CeSiBO5 (P31): calculated and measured properties

Volume
- calculated, r2SCAN+U: 11.37 Å³/atom
- calculated, r2SCAN+rVV10: 11.25 Å³/atom
- calculated, hybrid DFT (HSE06): 11.32 Å³/atom
- calculated, DFT (r2SCAN): 11.35 Å³/atom
- lab: 11.34 Å³/atom (diffraction)
- lab: 11.32 Å³/atom (diffraction)

Density
- calculated, hybrid DFT (HSE06): 4.75 g/cm³
- calculated, DFT (r2SCAN): 4.74 g/cm³
- calculated, r2SCAN+U: 4.73 g/cm³
- calculated, r2SCAN+rVV10: 4.78 g/cm³
- lab: 4.61 g/cm³ (stillwellite)